DFT results

We ran GGA-PBEsol on Mg2LaNbO6 (R3) (remark: without LO-TO splitting) and found that its highest Γ-point phonon frequency is 696 cm^-1.
We ran rVV10 on Mg3Cu2ZnO6 (Pm) (remark: without LO-TO splitting) and found that its highest Γ-point phonon frequency is 651 cm^-1.
When TaMo4VC3 (P3m1) is calculated with GGA-PBEsol (remark: without LO-TO splitting), the highest Γ-point phonon frequency is 685 cm^-1.
We ran r²SCAN+rVV10 on ZrTi3S7Se (P3m1) (on the lattice of ZrSn3S7Se) (remark: without LO-TO splitting) and found that its highest Γ-point phonon frequency is 343 cm^-1.
When CaO3 (Aea2) is calculated with MACE-MPA-0 (machine-learned potential) (remark: without LO-TO splitting), the highest Γ-point phonon frequency is 869 cm^-1.
When Pb2CdS2Se (P-3m1) is calculated with r2SCAN meta-GGA (remark: without LO-TO splitting), the highest Γ-point phonon frequency is 245 cm^-1.
We ran MACE-MPA-0 (machine-learned potential) on Ir3Si (P4/mmm) (remark: without LO-TO splitting) and found that its highest Γ-point phonon frequency is 336 cm^-1.
We ran r2SCAN meta-GGA on Ac4N2Te3 (C2/m) (remark: without LO-TO splitting) and found that its highest Γ-point phonon frequency is 531 cm^-1.
We ran rigid-ion Morse (force field) on LiNbO3-type magnesium titanium trioxide (remark: without LO-TO splitting) and found that its highest Γ-point phonon frequency is 822 cm^-1. In experiments on MgTiO3 (R-3), the highest zone-centre phonon is 714 cm⁻¹ (powder, 293 K, Raman spectroscopy).
When NaRb2TlBr6 (R-3) is calculated with GGA-PBEsol (remark: without LO-TO splitting), the highest Γ-point phonon frequency is 161 cm^-1.
We ran GGA-PBEsol on Ca2AgO6I (R3) (remark: without LO-TO splitting) and found that its highest Γ-point phonon frequency is 661 cm^-1.
When Mg2ScAl3O8 (Cm) is calculated with r2SCAN meta-GGA (remark: without LO-TO splitting), the highest Γ-point phonon frequency is 789 cm^-1.
When Ta2W2Mo (I4mm) (+1% uniaxial strain along [100]) is calculated with GGA-PBEsol (remark: without LO-TO splitting), the highest Γ-point phonon frequency is 246 cm^-1.
When BeS (P-3m1) (-1% biaxial strain in the (0001) plane) is calculated with rVV10 (remark: without LO-TO splitting), the highest Γ-point phonon frequency is 596 cm^-1.
When MoCo (P4/mmm) is calculated with vdW-DF2 (remark: without LO-TO splitting), the highest Γ-point phonon frequency is 210 cm^-1.
We ran GGA-PBEsol on ReFeB2 (Amm2) (on the lattice of MnFeB2) (remark: without LO-TO splitting) and found that its highest Γ-point phonon frequency is 862 cm^-1.